Formula; Symmetry; System; observed; Functional; Remark; Result
Ta₃NbC₄; No. 221; -; -; DFT-PBEsol; doubtful; density of states N(E) averaged over approximately EF ± 0.2 eV 0.332 states/eV per atom
CsCl-type lead telluride; -; in the InTe lattice; -; PW91; -; "density of states N(E) averaged over approximately EF ± 0.2 eV 0.618 states/eV per atom; mean Fermi velocity ⟨vF⟩ 6.868 10⁵ m/s"
fcc sodium; -; -; Na (Im-3m): plasma energy 5.7 eV (Drude fit to optical data); DFT-r2SCAN; -; "density of states N(E) averaged over approximately EF ± 0.2 eV 0.444 states/eV per atom; mean Fermi velocity ⟨vF⟩ 11.07 10⁵ m/s; Drude plasma energy ħω_p averaged over directions 6.144 eV; directionally averaged resistivity–mean free path product 14.14 10⁻¹⁶ Ω m²; ΔE vs. BCC 1.76 meV/atom"
Sn₆BiAs₃; No. 166; -; -; r2SCAN+D3(BJ); doubtful: the k-mesh, or the interpolation on it, may be too coarse; density of states N(E) averaged over approximately EF ± 0.2 eV 0.253 states/eV per atom
Ga₂NAs; No. 156; in the Ga₂NP lattice; -; DFT-r2SCAN; -; density of states N(E) averaged over approximately EF ± 0.2 eV 0.061 states/eV per atom
W3Mo2; Fmmm; -2% biaxial strain in the (001) plane; -; DFT-PBEsol; -; "density of states N(E) averaged over approximately EF ± 0.2 eV 0.534 states/eV per atom; average in-plane stress (tensile positive) -11.63 GPa"
Zr₃Mo₃GaSn; No. 146; ε_[11̄00] = +2.25%, uniaxial; -; DFT (LDA); -; "density of states N(E) averaged over approximately EF ± 0.2 eV 1.036 states/eV per atom; E_strained − E_unstrained 2.291 meV/atom; uniaxial tensile stress (negative in compression) 2.725 GPa"
TiReS₄; No. 187; -; -; PBE+D3(BJ); -; "density of states N(E) averaged over approximately EF ± 0.2 eV 0.650 states/eV per atom; spin polarization ratio near the Fermi energy 32.24 %; largest single-site spin moment (m_max) 0.260 Bohr magnetons"
La2AuCoSb4; P-4m2; -; -; DFT (LDA); -; "density of states N(E) averaged over approximately EF ± 0.2 eV 0.716 states/eV per atom; spin polarization ratio near the Fermi energy -42.24 %; largest single-site spin moment (m_max) 1.273 Bohr magnetons"
Pd4Ni2Ge3; Amm2; -; -; DFT-PBEsol; -; density of states N(E) averaged over approximately EF ± 0.2 eV 0.332 states/eV per atom
In₄ISe₂S; No. 8; at 2 GPa; -; DFT (LDA); -; density of states N(E) averaged over approximately EF ± 0.2 eV 0.392 states/eV per atom
Zr₂Rh₄AlSb; No. 166; (0001) in-plane biaxial strain of +1%; -; DFT-r2SCAN; -; "density of states N(E) averaged over approximately EF ± 0.2 eV 0.410 states/eV per atom; E_strained − E_unstrained 2.724 meV/atom; average in-plane stress (tensile positive) 2.578 GPa"
Nb₂RhGa; No. 47; -; -; WC; -; "density of states N(E) averaged over approximately EF ± 0.2 eV 0.605 states/eV per atom; mean Fermi velocity ⟨vF⟩ 4.850 10⁵ m/s"
In₂CoNiBi₂; No. 160; ε = +2.25% along [0001], all other strain components zero; -; DFT-PBEsol; -; "density of states N(E) averaged over approximately EF ± 0.2 eV 0.726 states/eV per atom; E_strained − E_unstrained 3.015 meV/atom; uniaxial tensile stress (negative in compression) 1.972 GPa"
InSn; No. 221; -; -; revTPSS; -; "density of states N(E) averaged over approximately EF ± 0.2 eV 0.510 states/eV per atom; mean Fermi velocity ⟨vF⟩ 13.46 10⁵ m/s; relative total energy (C2/m phase taken as zero) 18.01 meV/atom"
HfZrTiN₃; No. 156; ε_[0001] = +2%, uniaxial; -; LAK; -; density of states N(E) averaged over approximately EF ± 0.2 eV 0.335 states/eV per atom